DFT results

compound; space group; case; measured; method; result
LiCuAl5; P4/mmm; -; -; r²SCAN; "energy above the convex hull of competing phases 40 meV atom⁻¹; density of states at the Fermi energy 0.30 per eV per atom"
Sr2AsCl; R-3m; -; -; r²SCAN; volume 31.3 Å3/atom
W2Se3S; P-6m2; -; -; HSE; calculated energy band gap 1.18 eV
alpha-BiB3O6; C2; -; -; r²SCAN; "shear modulus 32 GPa; E 79 GPa"
MgCdSn2O6; R3; -; -; HSE; total magnetic moment per atom 0.00 Bohr magnetons per atom
CaCu2Au3; P6/mmm; -; -; r²SCAN; "density 11.37 g/cm3; energy above the convex hull of competing phases 65 meV atom⁻¹; cohesive energy per atom 3.70 eV atom⁻¹; density of states at the Fermi energy 0.40 per eV per atom"
ThPo2O6; Immm; -; -; r²SCAN; "density 9.92 g/cm3; energy above the convex hull of competing phases 61 meV atom⁻¹; cohesive energy per atom 5.10 eV atom⁻¹"
Li3Ge; Fm-3m; -; -; GGA-PBEsol; "density 2.65 g/cm3; density of states at the Fermi energy 0.32 per eV per atom"
Y2MgGa2; P4/mbm; -; -; r²SCAN; visible light transmittance of a film 10 nm thick 30 %
Lu2InH2; I4/mmm; -; -; phonons alone in r2SCAN, at 300 K; r2SCAN electron mean free path at 300 K 9.8 nm
Tl3LaCu2Se4; C2/m; -; -; r2SCAN+rVV10; "density 7.36 g/cm3; energy above the convex hull of competing phases 39 meV atom⁻¹; cohesive energy per atom 3.84 eV atom⁻¹"
Hf3CTe; Cmcm; -; -; r²SCAN; "solar absorptivity of a planar surface 46 %; −ε_1/ε_2 at 633 nm 0.00; reflectance R at λ = 633 nm 51 %; light transmittance τ_v for a 10-nm-thick layer 29 %"
LiZr3N4; Pm-3m; -; -; phonons alone in r2SCAN, at 300 K; r2SCAN electron mean free path at 300 K 9.0 nm
ScCo2Ge2; I4/mmm; -; -; GGA-PBEsol; "density 7.15 g/cm3; density of states at the Fermi energy 0.55 per eV per atom"
K2GeBr2Cl2; Pbam; -; -; r2SCAN+rVV10; formation energy per atom -1.51 eV atom⁻¹
BaMg; Pm-3m; -; -; linear response in PBEsol; λ 0.38
B2 VRu; Pm-3m; -; volume 13.37 Å³/atom (diffraction); r2SCAN+rVV10; volume 13.3 Å3/atom
CsB(OH)4; P42_12; -; -; HSE; calculated direct band gap 6.98 eV
BaZnOTe; R3m; -; -; r²SCAN; volume 26.0 Å3/atom
NaYCu2O4; P4/mmm; -; -; r²SCAN; formation energy per atom -1.89 eV atom⁻¹
Li2TlAlS4; I-42m; -; -; PET-OMAD, Reuss's bound at 300 K (on a structure that the potential relaxed and DFT didn't); bulk modulus in the Reuss approximation at 300 K computed with a machine-learned force field 41 GPa
NaScS2; Fd-3m; temperature: 300, bands: hse06, carriers: holes, doping: 19; -; phonons at Γ and the response to a field (r2SCAN); "static dielectric constant ε_s (AMSET input) 15.7; effective PO phonon energy ħω_PO 44 meV"
KTaS2; P6_3/mmc; -; -; r²SCAN; calculated energy band gap 0.95 eV
Ce2SbON; I-4m2; temperature: 300; -; r²SCAN; "κ_L along the highest-κ direction at 300 K (r2SCAN, BTE) 9.94 W m⁻¹ K⁻¹; κ_lat along the lowest-conductivity axis (T = 300 K, r²SCAN) 3.14 W m⁻¹ K⁻¹; lattice thermal conductivity anisotropy κ_max/κ_min at 300 K (r2SCAN) 3.2; lattice contribution to the thermal conductivity at 300 K (directional average, single isotope per element, r2SCAN + BTE) 7.72 W m⁻¹ K⁻¹; average phonon broadening relative to mode frequency at 300 K from the BTE with the r2SCAN functional 1.5 %; r2SCAN BTE mean free path Λ_50 at 50% thermal conductivity accumulation at 300 K 25.7 nm"
SrRe2O8; P2_1/c; -; -; r²SCAN; static dielectric constant ε_0 4.9
LiSrBi2Br; Pmmn; -; -; r2SCAN+rVV10, from the optical spectrum; Drude plasma energy ħω_p 6.20 eV
PtCu; P63/mmc; -; -; GGA-PBEsol; ρ(300 K) for 8 nm × 8 nm wire 8.1 μΩ·cm
Zr3TaCN3; Pm-3m; -; -; r²SCAN; total magnetic moment per atom 0.00 Bohr magnetons per atom
(HF)2(NOF3); Pm; -; -; optB86b-vdW; formation energy per atom -1.05 eV atom⁻¹
YNiSi2; Cmcm; -; -; r2SCAN, from the optical spectrum; Drude plasma energy ħω_p 4.81 eV
LiGe2N3; Cmc2_1; -; -; r2SCAN+rVV10; total magnetic moment per atom 0.00 Bohr magnetons per atom
NaAlSi3O8; P-1; -; refractive index 1.529 (albite, average), size of the birefringence 0.008 (albite, single crystal, at 589 nm, maximum birefringence); r2SCAN, of the electrons alone, at long wavelengths; "refractive index 1.534; optical anisotropy Δn 0.011"